Simulation summary

Within PBE+D3(BJ), ordered WS0.25Se1.75 (No. 8) (under uniaxial strain of +3% in the [100] direction) is found to have a cell parameter a of 26.86 Å, a unit-cell parameter b of 3.261 Å, a c-axis lattice parameter of 5.648 Å, a mass per unit volume of 9.108 g cm⁻³, a mean nearest-neighbour (NN) spacing of 2.505 Å and a shortest bond length from Se to its first coordination sphere of 2.533 Å.

Within PBEsol, a nanosheet of ordered W0.5Mo0.5S2 (uniaxial strain εyy = +2%, y in-plane and ⊥ shortest lattice vector) is found to have a cell parameter a of 3.131 Å, a unit-cell parameter b of 5.554 Å, a mean nearest-neighbour (NN) spacing of 2.396 Å, a thickness excluding van der Waals radii of 3.109 Å, a shortest bond length from W to its first coordination sphere of 2.397 Å and a maximum first-shell W–neighbour separation r_max of 2.406 Å.

tetra-auricupride (AuCu) was studied in PBE, where its cell parameter a equals 2.832 Å, its c-axis lattice parameter equals 3.740 Å, its mass per unit volume equals 14.42 g cm⁻³ and its mean nearest-neighbour (NN) spacing equals 2.740 Å. As measured, it has a = 2.8, c = 3.67 Å (diffraction). As measured, AuCu (tetra-auricupride, P4/mmm) has a density of 15.03 g/cm³.

SnSi3Ge4 (R3m) (-2.4% biaxial strain in the (10-10) plane) was studied in LDA, where its cell parameter a equals 4.008 Å, its c-axis lattice parameter equals 38.27 Å, its mass per unit volume equals 4.714 g cm⁻³, its mean nearest-neighbour (NN) spacing equals 2.371 Å, its shortest bond length from Si to its first coordination sphere equals 2.329 Å and its maximum first-shell Si–neighbour separation r_max equals 2.416 Å.

HfTi3AlN3 (No. 187) (under uniaxial strain of -1% in the [11-20] direction) was studied in PBEsol, where its cell parameter a equals 3.026 Å, its c-axis lattice parameter equals 23.60 Å, its mass per unit volume equals 6.983 g cm⁻³, its mean nearest-neighbour (NN) spacing equals 2.190 Å, its shortest bond length from Hf to its first coordination sphere equals 2.186 Å and its maximum first-shell Hf–neighbour separation r_max equals 2.215 Å.

Within r2SCAN, Sr3AsBi (No. 221) (external pressure of 3 GPa) is found to have a cell parameter a of 5.693 Å, a mass per unit volume of 4.920 g cm⁻³, a mean nearest-neighbour (NN) spacing of 3.082 Å, a shortest bond length from Sr to its first coordination sphere of 2.847 Å, a maximum first-shell Sr–neighbour separation r_max of 2.847 Å and a relative change in volume ΔV/V0 of -7.900 %.

Cs2FeS2O8 (No. 166) was studied in PBE+U, where its cell parameter a equals 5.485 Å and its c-axis lattice parameter equals 25.49 Å.

Ag2CuAl9 (No. 123) (ε_biax = +2.4% in the (001) plane) was studied in r2SCAN, where its cell parameter a equals 4.081 Å, its c-axis lattice parameter equals 11.76 Å, its mass per unit volume equals 4.429 g cm⁻³, its mean nearest-neighbour (NN) spacing equals 2.809 Å, its shortest bond length from Ag to its first coordination sphere equals 2.869 Å and its maximum first-shell Ag–neighbour separation r_max equals 2.885 Å.

Ge6SiC5 (No. 8) (external pressure of 12 GPa) was studied in r2SCAN, where its cell parameter a equals 11.51 Å, its unit-cell parameter b equals 3.008 Å, its c-axis lattice parameter equals 9.412 Å, its mass per unit volume equals 5.873 g cm⁻³, its mean nearest-neighbour (NN) spacing equals 1.868 Å and its shortest bond length from C to its first coordination sphere equals 1.485 Å.

Within LDA, zinc blende ZnS (F-43m) is found to have a cell parameter a of 5.305 Å, a mass per unit volume of 4.335 g cm⁻³, a mean nearest-neighbour (NN) spacing of 2.297 Å, a shortest bond length from S to its first coordination sphere of 2.297 Å and a maximum first-shell S–neighbour separation r_max of 2.297 Å. When it is measured, a = 5.409 Å (sphalerite, 298 K) and the density is 4 g/cm³ (sphalerite, 298 K).

HfZr2Mn2Ge6 (No. 59) was studied in PBE, where its cell parameter a equals 5.365 Å, its unit-cell parameter b equals 7.940 Å and its c-axis lattice parameter equals 8.789 Å.

Within PBEsol, GaAlNAs (No. 156) (ε_biax = -3% in the (0001) plane) is found to have a cell parameter a of 3.415 Å, a c-axis lattice parameter of 6.095 Å, a mass per unit volume of 5.008 g cm⁻³, a mean nearest-neighbour (NN) spacing of 2.069 Å, a shortest bond length from As to its first coordination sphere of 2.310 Å and a maximum first-shell As–neighbour separation r_max of 2.481 Å.

BAlSb2 (No. 115) (under uniaxial strain of -1.2% in the [110] direction) was studied in PBE, where its cell parameter a equals 4.016 Å, its c-axis lattice parameter equals 5.942 Å, its mass per unit volume equals 4.876 g cm⁻³, its mean nearest-neighbour (NN) spacing equals 2.439 Å, its shortest bond length from B to its first coordination sphere equals 2.375 Å and its maximum first-shell B–neighbour separation r_max equals 2.375 Å.

A sheet of SbNbTe4 was studied in PBEsol, where its cell parameter a equals 3.676 Å, its unit-cell parameter b equals 6.175 Å, its mean nearest-neighbour (NN) spacing equals 2.863 Å, its thickness excluding van der Waals radii equals 4.744 Å, its shortest bond length from Sb to its first coordination sphere equals 2.916 Å and its maximum first-shell Sb–neighbour separation r_max equals 3.281 Å.

Within PBEsol, AlCu2InO4 (No. 164) is found to have a cell parameter a of 3.068 Å, a c-axis lattice parameter of 11.58 Å, a mass per unit volume of 5.858 g cm⁻³, a mean nearest-neighbour (NN) spacing of 1.902 Å, a shortest bond length from Cu to its first coordination sphere of 1.847 Å and a maximum first-shell Cu–neighbour separation r_max of 1.854 Å.

Within PBE, Pb4SnS5 (No. 139) (external pressure of 2 GPa) is found to have a cell parameter a of 4.179 Å, a c-axis lattice parameter of 29.54 Å, a mass per unit volume of 7.129 g cm⁻³, a mean nearest-neighbour (NN) spacing of 2.927 Å, a shortest bond length from Pb to its first coordination sphere of 2.932 Å and a maximum first-shell Pb–neighbour separation r_max of 3.011 Å.